Calculated properties

tetragonal ZnAuFe (P4/nmm, #129), Ni(Fe), 1/8 substitution
functional: GGA-PBEsol
substitution energy: -0.38 eV

monoclinic PtCoReV (P2/m, #10)
functional: HSE
volume: 12.9 Å³/atom

SrAgIn2 (R-3m), (11-20) surface, 7.0 Å film
functional: GGA-PBEsol
surface energy: 0.75 J/m2

tetragonal Au2SrP (I-4m2, #119), (100) surface, 6.5 Å thick
functional: GGA-PBEsol
work function: 3.67 eV

tetragonal FeTa4P (P4/mcc, #124), Ni(Fe), 1/4 substitution
functional: PET-OMat-S (machine-learned potential)
substitution energy: -0.30 eV

BaSrIn, (110) film, about 14 Å thick
functional: HSE
density of states within about 0.2 eV of the Fermi level: 1.256 states/eV per atom

trigonal Al6Ga2Ru (P31m, #157), N(i)^0, 27-site supercell, all Δμ = 0 relative to the elemental phases
functional: HSE
remark: doubtful: it includes the strain energy of another functional's geometry
defect formation energy: -0.28 eV

tetragonal Al3CoRu2 (P4/mmm, #123)
functional: SevenNet-l3i5 (machine-learned potential)
bulk modulus: 207 GPa

trigonal ordered Sc0.375In0.375Al0.25N (P3m1, #156), Va(Sc)^0, 32 atoms per supercell
functional: r2SCAN+rVV10
net spin moment of the cell: 3 μB
largest spin moment on one atom: 0.614 μB

tetragonal NbHf4N4 (I4/m, #87), (001) surface, 6.8 Å thick
functional: HSEsol
work function: 3.01 eV

B19′ TiNi, (100) surface, 5.6 Å thick
functional: r²SCAN
density of states within about 0.2 eV of the Fermi level: 0.929 states/eV per atom

InNbO4 (I41/a)
functional: MACE-MPA-0 (machine-learned potential)
volume: 12.0 Å³/atom
lab value: InNbO4 (P2/c): volume = 11.96 Å³/atom (diffraction)

monoclinic Co7CrTa4 (P2/m, #10), two solute atoms far from each other
functional: r²SCAN
remark: doubtful: it includes the strain energy of another functional's geometry
interaction energy of the pair (negative for attraction): 0.100 eV

cubic ordered BaTa0.5Nb0.5O3 (Fm-3m, #225)
functional: r²SCAN
calculated band gap: 0.00 eV

tetragonal InIr4La2As3 (P-4m2, #115), Ge(As) (8-fold site), 1/12 substitution
functional: r2SCAN-L
density of states within about 0.4 eV of the Fermi level: 0.523 states/eV per atom

monoclinic PtLa6Se5 (C2/m, #12), (010) surface, 19.1 Å thick
functional: r²SCAN
calculated band gap: 0.00 eV

triclinic VTi2ZrS8 (P-1, #2), Va(Ti)^0 (site 1 of 2), 36 atoms per supercell
functional: r2SCAN+D3(BJ)-ATM
density of states within about 0.4 eV of the Fermi level: 0.341 states/eV per atom
net spin moment of the cell: 0.000 μB
largest spin moment on one atom: 0.000 μB

orthorhombic ordered Sn0.5Si1.5GeC (Fmm2, #42), (110) surface, 4.9 Å thick
functional: LDA
ionization energy: 4.84 eV

Sr2Pb4Te3Se3 (C2/m)
functional: HSE
hole mass (harmonic mean over directions): 0.226 m_e
energy of mixing from SrPb2Te3 and SrPb2Se3 in the Immm structure: 18.31 meV/atom

monoclinic Sn3V2Se10 (C2/m, #12), nanosheet, layer count 2
functional: rVV10
density of states within about 0.2 eV of the Fermi level: 0.455 states/eV per atom
spin polarisation near the Fermi level: 58.29 %
largest spin moment on one atom: 0.918 μB

Na4NiPtSe4 (Cm)
functional: MACE-MPA-0 (machine-learned potential)
bulk modulus: 34 GPa

tetragonal Al5PdRh4 (P4/mmm, #123)
functional: GGA-PBEsol
volume: 13.3 Å³/atom

Ta2NbCN2 (P3m1), (11-20) surface, 5.9 Å film
functional: r2SCAN+SOC
calculated band gap: 0.00 eV

pyrochlore Sn2La2O7, Sr(La), 1/8 substitution
functional: SCAN+rVV10
remark: doubtful: the moment doesn't fit the electron count, so bands are partly filled on this k-mesh
calculated widest gap near the Fermi level: 3.423 eV
calculated gap between filled and empty levels: 0.000 eV
lab value: undoped Sn2La2O7 (pyrochlore, Fd-3m): band gap = 4.3 eV